First-principles data

compound & symmetry & theory & V/N [A^3/atom] & experiment \\
\hline
Be$_7$Zn$_{24}$SiTe$_{32}$ & P$\bar{4}$3m, cubic & HSEsol & 27 & - \\
AgGaCl4 & P21/c & r2SCAN+rVV10 & 25 & - \\
Bi$_2$Nb$_4$Ta$_9$K & P4/nmm, tetragonal & DFT (r2SCAN) & 23 & - \\
Hf$_3$N$_4$ & Imma, orthorhombic & DFT (r2SCAN) & 13 & Hf3N4 (I-43d): volume 10.75 Å³/atom (diffraction) \\
GaBi$_5$GeSi$_5$O$_{21}$ & P1, triclinic & B3LYP & 14 & - \\
AlMg$_{15}$Ge$_{16}$CSb$_{31}$ & P1, triclinic & HSEsol & 30 & - \\
Cd2AlSbCl4 & I41/a & r2SCAN+rVV10 & 30 & - \\
Ta$_2$TiO$_7$ & C2/c, monoclinic & DFT (r2SCAN) & 11 & - \\
Ru$_4$SrCsAs$_4$ & Cmmm, orthorhombic & DFT (r2SCAN) & 22 & - \\
Zr8Ga3Ge11AsTe & Amm2 & DFT (r2SCAN) & 19 & - \\
ordered BaHf$_{0.5}$Ti$_{0.5}$O$_3$ & Fm$\bar{3}$m, cubic & r2SCANh & 14 & - \\
Pd5CuAu3In & C2/m & DFT (r2SCAN) & 16 & - \\